First-principles data

- orthorhombic Mo2CoB2 (Immm): GGA-PBEsol near-Fermi-level density of states (DOS, window half-width ≈ 0.2 eV) 0.531 states/eV per atom
- monoclinic Na2Cu2CrTe4 (C2/m): r²SCAN+rVV10 near-Fermi-level density of states (DOS, window half-width ≈ 0.2 eV) 0.280 states/eV per atom, degree of spin polarisation around EF 6.50 %, maximum atom-resolved spin moment 3.309 μB
- orthorhombic TiVNiSi3 (Amm2): GGA-PBEsol near-Fermi-level density of states (DOS, window half-width ≈ 0.2 eV) 0.623 states/eV per atom
- rhombohedral FePtF6 (R-3): r²SCAN near-Fermi-level density of states (DOS, window half-width ≈ 0.2 eV) 0.289 states/eV per atom, degree of spin polarisation around EF -100 %, maximum atom-resolved spin moment 4.033 μB
- cubic CuSn2 (Fm-3m), in the unit cell of IrSn2: rSCAN (remark: doubtful) near-Fermi-level density of states (DOS, window half-width ≈ 0.2 eV) 0.435 states/eV per atom, mean Fermi speed 11.71 10⁵ m/s
- orthorhombic Ge3Pb5 (Fmm2): WC near-Fermi-level density of states (DOS, window half-width ≈ 0.2 eV) 0.250 states/eV per atom
- VTe2 (P63mc), +1.5% biaxial strain in the (0001) plane: BEEF-vdW near-Fermi-level density of states (DOS, window half-width ≈ 0.2 eV) 0.861 states/eV per atom, degree of spin polarisation around EF 78.41 %, maximum atom-resolved spin moment 1.395 μB
- VTiTaGe3 (Imm2): MS2 near-Fermi-level density of states (DOS, window half-width ≈ 0.2 eV) 0.772 states/eV per atom
- tetragonal VSiP (P4/nmm): HSE12s near-Fermi-level density of states (DOS, window half-width ≈ 0.2 eV) 0.103 states/eV per atom
- Mn8Sn (I4/mmm), -1% uniaxial strain along [001]: LDA near-Fermi-level density of states (DOS, window half-width ≈ 0.2 eV) 1.163 states/eV per atom
- rhombohedral MgMoN2 (R-3m), in the unit cell of MgTiN2: mTASK near-Fermi-level density of states (DOS, window half-width ≈ 0.2 eV) 0.275 states/eV per atom, mean Fermi speed 4.363 10⁵ m/s
- Ta4VPd (Amm2), +3% uniaxial strain along [100], other dimensions held: r²SCAN near-Fermi-level density of states (DOS, window half-width ≈ 0.2 eV) 0.909 states/eV per atom, uniaxial stress (tension positive) 7.848 GPa
- orthorhombic Eu2BiSb2 (Immm): r²SCAN near-Fermi-level density of states (DOS, window half-width ≈ 0.2 eV) 1.345 states/eV per atom, degree of spin polarisation around EF 77.56 %, maximum atom-resolved spin moment 6.472 μB
- orthorhombic PdNi3B2 (Fmm2), uniaxial [100] strain of +1%: LDA near-Fermi-level density of states (DOS, window half-width ≈ 0.2 eV) 0.572 states/eV per atom
- cubic VWFe4 (F-43m): r²SCAN near-Fermi-level density of states (DOS, window half-width ≈ 0.2 eV) 0.657 states/eV per atom, degree of spin polarisation around EF 9.48 %, Hill shear modulus 114.9 GPa, E_VRH 288.2 GPa, second-order elastic constant C11 330.6 GPa, second-order elastic constant C12 127.5 GPa
- Hf4GaGeSi2 (P-6m2): OFR2 near-Fermi-level density of states (DOS, window half-width ≈ 0.2 eV) 0.436 states/eV per atom
- trigonal TaPt2Se3Te3 (P3m1): HSE near-Fermi-level density of states (DOS, window half-width ≈ 0.2 eV) 0.302 states/eV per atom
- tetragonal ScPt5As (P4/mmm), in the unit cell of YPt5As: r²SCAN near-Fermi-level density of states (DOS, window half-width ≈ 0.2 eV) 0.243 states/eV per atom, Hill shear modulus 60.15 GPa, E_VRH 160.2 GPa, second-order elastic constant C11 233.0 GPa, second-order elastic constant C12 134.2 GPa, second-order elastic constant C13 118.7 GPa
- rhombohedral Ta2WB6 (R-3m), uniaxial [11-20] strain of -2%: GGA-PBEsol near-Fermi-level density of states (DOS, window half-width ≈ 0.2 eV) 0.355 states/eV per atom, E_strain 5.858 meV atom⁻¹, uniaxial stress (tension positive) -10.54 GPa
- hexagonal InPbSb (P63mc), +3% biaxial strain in (0001), no Poisson relaxation: HSE (remark: doubtful) near-Fermi-level density of states (DOS, window half-width ≈ 0.2 eV) 0.253 states/eV per atom
- orthorhombic Cu2PbTe3 (Imm2): MS-PBEl near-Fermi-level density of states (DOS, window half-width ≈ 0.2 eV) 0.532 states/eV per atom
- tetragonal Rb2Sc2Sb2S (I4/mmm): HSE near-Fermi-level density of states (DOS, window half-width ≈ 0.2 eV) 0.129 states/eV per atom
- tetragonal LaRuPb (P4/nmm), in the unit cell of LaRuGe: HSE near-Fermi-level density of states (DOS, window half-width ≈ 0.2 eV) 0.754 states/eV per atom
- B19 TiPd (Pmma), uniaxial [001] strain of -0.5%: SOGGA near-Fermi-level density of states (DOS, window half-width ≈ 0.2 eV) 1.187 states/eV per atom, mean Fermi speed 2.972 10⁵ m/s, E_strain 0.314 meV atom⁻¹, uniaxial stress (tension positive) -0.945 GPa
- LaFe2Si (P63/mmc): r²SCAN+SOC near-Fermi-level density of states (DOS, window half-width ≈ 0.2 eV) 0.892 states/eV per atom, maximum atom-resolved spin moment 1.991 μB, largest single-atom μ_orb (magnitude) 0.033 μB
- orthorhombic ordered LaCuAl0.5Ga2.5 (Amm2), uniaxial [001] strain of +1.2%: HSE near-Fermi-level density of states (DOS, window half-width ≈ 0.2 eV) 0.268 states/eV per atom, E_strain 0.645 meV atom⁻¹, uniaxial stress (tension positive) 0.847 GPa
- rhombohedral Ta5Cr2 (R-3m), -0.75% (0001) biaxial strain: r²SCAN near-Fermi-level density of states (DOS, window half-width ≈ 0.2 eV) 1.028 states/eV per atom, E_strain 1.893 meV atom⁻¹, mean in-plane stress σ∥ (positive = tensile) -2.450 GPa
- monoclinic RuCo2Ni (Cm), under +1.5% shear between [100] and [010]: BLYP near-Fermi-level density of states (DOS, window half-width ≈ 0.2 eV) 1.444 states/eV per atom, mean Fermi speed 2.495 10⁵ m/s, degree of spin polarisation around EF -7.32 %, maximum atom-resolved spin moment 1.276 μB
- tetragonal HfNbRuNi (P4mm): PBEsol+SOC (remark: doubtful) near-Fermi-level density of states (DOS, window half-width ≈ 0.2 eV) 0.971 states/eV per atom
- CaMn2Sb2 (P-3m1): N12 (remark: not the ground state) near-Fermi-level density of states (DOS, window half-width ≈ 0.2 eV) 0.829 states/eV per atom, degree of spin polarisation around EF -1.59 %, maximum atom-resolved spin moment 2.391 μB; vs lab value: ordered moment = 3.46 μB (for Mn, neutron diffraction)
- tetragonal FeCo4Ni4 (I4/mmm): GGA-PBEsol near-Fermi-level density of states (DOS, window half-width ≈ 0.2 eV) 1.025 states/eV per atom, degree of spin polarisation around EF -67.96 %, maximum atom-resolved spin moment 2.573 μB
- orthorhombic MnB (Cmcm): PBEsol+SOC near-Fermi-level density of states (DOS, window half-width ≈ 0.2 eV) 0.609 states/eV per atom, maximum atom-resolved spin moment 1.713 μB, largest single-atom μ_orb (magnitude) 0.013 μB